DFT-r2SCAN predicts that Ca2TiO(PO4)2 in Cc has a refractive index for polarisation parallel to the b-axis of 1.840, a RI for light linearly polarised in the direction θ = 52° (from z), φ = 180° (from x) of 1.849 and a RI for light linearly polarised in the direction θ = 38° (from z), φ = 0° (from x) of 1.924.
DFT-r2SCAN gives Pr₄O₄Se₃ in #38 a na of 3.334, a refractive index for polarisation parallel to the b-axis of 2.337 and an index of refraction for c-polarized light of 2.218.
DFT-r2SCAN gives AgYTeSe in #4 a RI for light linearly polarised in the direction θ = 88° (from z), φ = 180° (from x) of 2.912, a RI for light linearly polarised in the direction θ = 2° (from z), φ = 0° (from x) of 3.023 and a refractive index for polarisation parallel to the b-axis of 3.051.
r2SCAN and r2SCAN+rVV10 gives Ba4BiPO in I4mm an ordinary index of refraction no (E ⊥ c) of 2.862 and an index of refraction for c-polarized light of 2.774.
r2SCAN and r2SCAN+rVV10 gives C₂H₆N₄O₄PRb in #43 a na of 1.591, a refractive index for polarisation parallel to the b-axis of 1.657 and an index of refraction for c-polarized light of 1.537.
r2SCAN and r2SCAN+rVV10 gives W3Se4S2 in P-6m2 an ordinary index of refraction no (E ⊥ c) of 3.705 and an index of refraction for c-polarized light of 2.302.
DFT-r2SCAN predicts that CsPbF3 in R3c has an ordinary index of refraction no (E ⊥ c) of 1.667 and an index of refraction for c-polarized light of 1.670. Measurements on CsPbF3 (Pm-3m) find a refractive index of 1.599 (powder, at 589 nm, grain immersion).
DFT-r2SCAN predicts that calcium amidoborane in #5 has a RI for light linearly polarised in the direction θ = 5° (from z), φ = 180° (from x) of 1.653, a refractive index for polarisation parallel to the b-axis of 1.680 and a RI for light linearly polarised in the direction θ = 85° (from z), φ = 0° (from x) of 1.696.